At the r2SCAN meta-GGA level, CsCuHfTe$_3$ in Cmcm, orthorhombic shows a mean atomic volume of 33 Å³ per atom. According to r2SCAN meta-GGA, Rh2FeSn in I4/mmm has a mean atomic volume of 15 Å³ per atom. At the r2SCAN+rVV10 level, YInTe$_3$ in R3m, rhombohedral shows a mean atomic volume of 33 Å³ per atom. At the r2SCAN meta-GGA level, UMn in I2$_1$3, cubic shows a mean atomic volume of 18 Å³ per atom. According to r2SCAN+D4, NO3Br in P212121 has a mean atomic volume of 16 Å³ per atom. According to r2SCAN+rVV10, Pt$_2$SnBi$_3$ in Pm, monoclinic has a mean atomic volume of 26 Å³ per atom. At the r2SCAN meta-GGA level, ZnCr$_5$Se$_8$ in F-43m, cubic shows a mean atomic volume of 21 Å³ per atom. According to r2SCAN meta-GGA, V$_3$Cr$_3$Si$_2$ in R32, rhombohedral has a mean atomic volume of 12 Å³ per atom. At the r2SCAN+U+rVV10 level, Lu$_3$CuO$_6$ in P-1, triclinic shows a mean atomic volume of 12 Å³ per atom. At the B3LYP level, AgCd$_2$AlO$_4$ in I-42m, tetragonal shows a mean atomic volume of 15 Å³ per atom. As measured, Cd2Nb2O7 (Fd-3m) has a volume of 12.67 Å³/atom (diffraction). At the HSE06 hybrid DFT level, cubic pyrochlore Cd$_2$Nb$_2$O$_7$ shows a mean atomic volume of 13 Å³ per atom. In the lab, AgSbS2 (C2/c) shows a volume of 23.17 Å³/atom (diffraction). According to r2SCAN+rVV10, alpha-AgSbS2 in C2/c has a mean atomic volume of 23 Å³ per atom. In experiments on Tl2MoO4 (P-3m1), the volume is 19.68 Å³/atom (350 K, diffraction). According to r2SCANh, Tl$_2$MoO$_4$ in C2, monoclinic has a mean atomic volume of 20 Å³ per atom. According to r2SCAN meta-GGA, BeGeSbP in Cc, monoclinic has a mean atomic volume of 21 Å³ per atom. According to r2SCAN+rVV10, ScSbSe in P4/nmm, tetragonal has a mean atomic volume of 24 Å³ per atom. At the r2SCAN meta-GGA level, ThFe$_4$Al$_8$ in I4/mmm, tetragonal shows a mean atomic volume of 15 Å³ per atom. At the r2SCAN+U level, Ca4MnTiO8 in P-1 shows a mean atomic volume of 12 Å³ per atom. At the r2SCAN meta-GGA level, CaTi$_2$N$_3$ in P-3m1, trigonal shows a mean atomic volume of 11 Å³ per atom. According to r2SCAN meta-GGA, Sc$_3$Mg$_2$Zr in P4/mmm, tetragonal has a mean atomic volume of 24 Å³ per atom. According to r2SCAN+rVV10, BiInSe$_3$ in R3m, rhombohedral has a mean atomic volume of 27 Å³ per atom. At the r2SCAN+U level, TlCr(SO4)2 in C2/m shows a mean atomic volume of 14 Å³ per atom. At the r2SCAN+rVV10 level, La$_4$IrSe$_3$ in Cmmm, orthorhombic shows a mean atomic volume of 28 Å³ per atom. According to r2SCAN meta-GGA, Sc$_2$Ni$_6$C in P4/mmm, tetragonal has a mean atomic volume of 12 Å³ per atom. At the r2SCAN meta-GGA level, Ce$_2$Pt$_3$Al$_5$ in Cmc2$_1$, orthorhombic (spin polarization neglected) shows a mean atomic volume of 18 Å³ per atom. At the r2SCAN+U level, Sr4Cu2O7 in P21/c shows a mean atomic volume of 14 Å³ per atom. At the HSE06+D3 level, ordered Hg$_{0.5}$Cd$_{0.5}$Te in R3m, rhombohedral shows a mean atomic volume of 33 Å³ per atom. According to optB86b-vdW, Ge$_3$Te$_4$ in R-3m, rhombohedral has a mean atomic volume of 27 Å³ per atom. At the r2SCAN meta-GGA level, Hg$_2$CdZnS$_4$ in I-42m, tetragonal shows a mean atomic volume of 24 Å³ per atom. At the r2SCAN+rVV10 level, Cd$_3$SbBr$_2$Cl in Pm, monoclinic shows a mean atomic volume of 33 Å³ per atom. At the DFT (PBEsol) level, LaGe in Cmcm, orthorhombic shows a mean atomic volume of 26 Å³ per atom. According to HSE06 hybrid DFT, Cu2ZnIn2Se5 in C2221 has a mean atomic volume of 25 Å³ per atom. According to r2SCAN meta-GGA, Cu3NbTe3S in R3m has a mean atomic volume of 25 Å³ per atom.